compound & space group & system & theory & remark & result & experiment \\
\hline
tetragonal Zr2Fe & - & neutral Fe_{i}, 24-atom cell & DFT (PBEsol) & - & DOS within ~0.4 eV of E_F 1.036 states/eV per atom & - \\
delta-GaSe & P63mc & sheet, 1 layer & SevenNet-0+D3(BJ) (machine-learned potential) & - & cleavage energy E_cl 0.3 J/m2 & - \\
orthorhombic antimony trisulfide & - & ultrathin sheet, 1 layer & r²SCAN+D3(BJ) & - & cleavage energy E_cl 0.5 J/m2 & - \\
B20 RuGe & P213 & (001) surface, 4.8 Å film & DFT (PBE) & doubtful: it includes the strain energy of another functional's geometry & γ_surf 1.2 J/m2 & - \\
gamma-indium monoselenide & R3m & ultrathin sheet, 3 layers & PBE+D3(BJ) & - & electron affinity 4.7 eV & InSe (layered, R3m): electron affinity = 4.45 eV (few layers) \\
NaCl & - & (110) film, about 8 Å thick & LAK & - & electron affinity 1.7 eV & - \\
Sr2TiNbO6 & P4/mmm & Pb substituting for Ti, 1 in 4 & DFT (r2SCAN) & doubtful: the cell's symmetry or starting geometry may have kept it from a lower structure & substitution energy 8.6 eV & - \\
Al3InN4 & Pmmm & - & GW (G₀W₀@PBE) & - & calculated band gap 3.7 eV & - \\